DFT results

Compound	Symmetry	Case	Theory	Remark	Result	expt.
α-Zn3V2O8	-	Ca on the vanadium site, 1 out of 4	DD-PBE0	doubtful: the moment doesn't fit the electron count, so bands are partly filled on this k-mesh	calculated maximum gap around the Fermi energy 1.834 eV; calculated gap between the highest occupied and lowest unoccupied levels 0.000 eV; net spin magnetization integrated over the cell 2 μB; max. atomic spin moment m_s 0.745 μB	undoped Zn3V2O8 (Cmce): band gap 2.96 eV (powder, UV-vis absorption edge with integrating sphere)
Sc3Ir2Co	P-3m1, no. 164	neutral Ir vacancy (site 1 of 3), 36-site supercell	DFT-r2SCAN	-	density of electronic states g(E) within roughly 0.4 eV on either side of the Fermi level 0.453 states/eV per atom; near-E_F spin polarization -5.35 %; net spin magnetization integrated over the cell 1.891 μB; max. atomic spin moment m_s 1.245 μB	-
Ti2Rh9Zn	P4/mmm, no. 123	neutral Rh vacancy (site 3 of 4), 48-atom cell, chemical potentials of the pure elements	DFT-PBEsol	-	defect formation energy 2.44 eV	-
Ba2CdH6	I4/mmm	Zn substituting for Cd, 1 in 5	DFT-r2SCAN	doubtful: a label or description may not fit the structure that was computed	mean distance between the dopant and its 6 nearest neighbours 1.979 Å	-
Au3Cu	Pm-3m	Re substituting for Cu, 1 in 8	DFT-HSE06	doubtful: it includes the strain energy of another functional's geometry	energy of substitution 3.79 eV	-
V9W	P2_1/m, no. 11	-	DFT-PBEsol	-	Debye temperature Θ_D from the average sound velocity 352.4 K	-
4H-AgI	P63mc	sheet, 3 layers	HSE06+D3	-	calculated bandgap energy 2.79 eV	bulk AgI (wurtzite, P63mc): band gap 2.8 eV (300 K)
CaLaAgSi3	Fmmm, no. 69	neutral La vacancy, 24-site supercell	DFT (LDA)	-	density of electronic states g(E) within roughly 0.4 eV on either side of the Fermi level 0.310 states/eV per atom	-
IrPt8	I4/mmm, no. 139	(0 0 1) surface plane, 7.8 Å thick film	DFT-r2SCAN	-	surface energy σ 2.10 J/m^2	-
Cr2Al	P-3m1, no. 164	(10-10) surface plane, 14.1 Å thick film	MACE-MPA-0 (machine-learned potential)	-	surface energy σ 2.80 J/m^2	-
Ge2Sb2SeTe4	Cm, no. 8	(0 1 0) surface plane, 8.9 Å thick film	HSEsol	-	ionization potential (IP) 5.05 eV	-
NbNi2	I4/mmm, no. 139	(0 0 1) surface plane, 15.6 Å thick film	MS1	-	calculated bandgap energy 0.00 eV	-